Simulation summary

r²SCAN+D3(BJ) run on ordered Ti0.75Zr0.25S2 (R-3m, #166) finished: volume = 20.6 Å³/atom
SevenNet-0+D3(BJ) (machine-learned potential) run on InSb3S2Te4 (Pm, #6), ε_biax = -1% in the (001) plane finished: volume = 28.3 Å³/atom
DFT (r2SCAN) run on Sb2Ga2NAs3 (P3m1) finished: volume = 25.2 Å³/atom
hybrid DFT (HSE06) run on Gd2AgPtAl8Ge4 (C2/m, #12) finished: volume = 19.9 Å³/atom
MS1 run on KAuH3 (I4/mmm, #139) finished: volume = 15.0 Å³/atom
DFT (LDA) run on Au2Al2C3 (R3m, #160), pressure: 3 GPa finished: volume = 12.6 Å³/atom
PBEsol+D3(BJ) run on C5H3I2N (Fmm2, #42), pressure: 2 GPa finished: volume = 13.2 Å³/atom [measured: C5H3I2N (Fmm2) at ambient pressure: volume = 16.30 Å³/atom (148 K, diffraction)]
DFT (r2SCAN) run on SiCoGe (Pnma, #62) finished: volume = 14.0 Å³/atom